Calculated properties

monoclinic Y2FeMoCSi2 in #8; DFT-PBEsol; ΔEf -0.67 eV/atom
trigonal Ta4Sb2AsP in #164; OFR2; ΔEf -0.17 eV/atom
rhombohedral Te in #148; DFT-HSE06; calculated Eg^dir 1.528 eV [measured: Te (P3121): band gap = 0.34 eV (300 K)]
SrCu2GeSb2 in P-3m1; PET-MAD-S 1.6 (machine-learned potential); elastic stiffness coefficient c44 20.94 GPa; ν_VRH 0.385; longitudinal wave speed cL in a polycrystal 3.208 km s⁻¹; aggregate shear-wave velocity VS 1.388 km s⁻¹; elastic-constant Debye temperature TD 165.3 K
Ba2ReNiO6 in Fm-3m; DFT-PBEsol; density 7.973 g/cm^3; mean nearest-neighbour (NN) spacing 2.113 angstrom; unit-cell parameter a 8.004 angstrom [measured: a = 8.053 Å]
Pb3CdSSe3 in Imm2, +2% uniaxial strain along [100], other dimensions held; mTASK; hole effective mass (harmonic mean over directions) 0.278 m₀
orthorhombic Co8ZnInAl6 in #69; DFT-PBEsol; D(E) averaged from about 0.4 eV below to about 0.4 eV above EF 0.479 states/eV per atom
orthorhombic FeCo3Ni in #25; DFT-HSE06 (remark: not the ground state); calculated electronic band gap 0.00 eV
hexagonal Hf2CAs in #194; DFT-HSE06; elastic stiffness coefficient c33 349.1 GPa; elastic stiffness coefficient c44 160.9 GPa; ν_VRH 0.228; longitudinal wave speed cL in a polycrystal 5.434 km s⁻¹; aggregate shear-wave velocity VS 3.224 km s⁻¹; elastic-constant Debye temperature TD 423.5 K
tetragonal Bi2LaAlO6 in #123; DFT-PBEsol; calculated electronic band gap 0.00 eV
tetragonal MoCo4Al5 in #123; PET-OMat-S (machine-learned potential); modulus of rigidity (Hill average) 90.02 GPa; isotropic Young's modulus in the Voigt–Reuss–Hill (VRH) scheme 231.1 GPa; elastic stiffness coefficient c11 265.0 GPa; elastic stiffness coefficient c12 135.9 GPa; elastic stiffness coefficient c13 143.1 GPa; elastic stiffness coefficient c33 231.5 GPa
hexagonal WN in #187, shear strain of +6.75% between the [0001] and [1-100] directions; HSE03; calculated electronic band gap 0.00 eV
tetragonal AgAlGeS4 in #82, uniaxial ε_[001] = +2%, ε⊥ = 0; DFT-r2SCAN; hole effective mass (harmonic mean over directions) 1.339 m₀; optical transition energy (median) 6.430 eV; strain energy Es 1.456 meV/atom; axial stress under uniaxial loading (tensile positive) 1.060 GPa
CsNa3S2 in P-4m2; optB88-vdW; hole effective mass (harmonic mean over directions) 1.601 m₀
tetradymite-type Bi2Se2Te; rev-vdW-DF2; hole effective mass (harmonic mean over directions) 0.176 m₀; optical transition energy (median) 1.939 eV
tetragonal Fe14CoPd in #139; MACE-MPA-0 (machine-learned potential); elastic stiffness coefficient c44 120.5 GPa; ν_VRH 0.300; longitudinal wave speed cL in a polycrystal 6.139 km s⁻¹; aggregate shear-wave velocity VS 3.280 km s⁻¹; elastic-constant Debye temperature TD 475.0 K
trigonal K2TiN2 in #164; GAM; atomic volume 18.8 Å^3/atom
triclinic C9H7N3OTe in #2; rVV10 (remark: without LO-TO splitting); highest phonon wavenumber at q = 0 (without LO–TO splitting) 3260 cm^-1
trigonal Sn3S3Se2Te in #156; r2SCAN+rVV10; D(E) averaged from about 0.2 eV below to about 0.2 eV above EF 0.155 states/eV per atom
monoclinic NaZnI3 in #12; evGW0@r2SCAN; calculated Eg^dir 4.656 eV; optical transition energy (median) 8.454 eV
GeO in Cmce; DFT (LDA); atomic volume 13.6 Å^3/atom
monoclinic La3Pt3InGaSn in #6; DFT-r2SCAN; D(E) averaged from about 0.2 eV below to about 0.2 eV above EF 0.595 states/eV per atom
MnP-type ZrTe in Pnma; LAK; D(E) averaged from about 0.2 eV below to about 0.2 eV above EF 0.384 states/eV per atom
orthorhombic K2O in #62; DFT-HSE06; calculated electronic band gap 3.67 eV
tetragonal LaRhPtSi2 in #129; DFT-PBEsol; D(E) averaged from about 0.2 eV below to about 0.2 eV above EF 0.414 states/eV per atom; modulus of rigidity (Hill average) 74.54 GPa; isotropic Young's modulus in the Voigt–Reuss–Hill (VRH) scheme 193.4 GPa; elastic stiffness coefficient c11 257.8 GPa; elastic stiffness coefficient c12 102.0 GPa; elastic stiffness coefficient c13 121.0 GPa
SrCd2YTe4 in P2/m; DFT-r2SCAN; incompressibility 39 GPa
VCoSi in P-62m; MACE-MPA-0 (machine-learned potential) (remark: without LO-TO splitting); highest phonon wavenumber at q = 0 (without LO–TO splitting) 438 cm^-1
monoclinic Hf2Ti4NiSb in #6; DFT-PBEsol; D(E) averaged from about 0.2 eV below to about 0.2 eV above EF 0.956 states/eV per atom
rhombohedral C4F6 in #166; DFT (LDA); atomic volume 11.5 Å^3/atom
trigonal CoAl5 in #164, same cell size and shape as PtAl5; DFT-r2SCAN; magnetic moment 0.14 μ_B/atom
tetragonal B2CSe in #122; mBEEF; calculated Eg^dir 1.222 eV
stannite Cu2HgGeS4 in #121; PBEsol+SOC; calculated electronic band gap 0.00 eV [measured: Cu2HgGeS4 (high-temperature orthorhombic, Pmn21): band gap = 1.6 eV]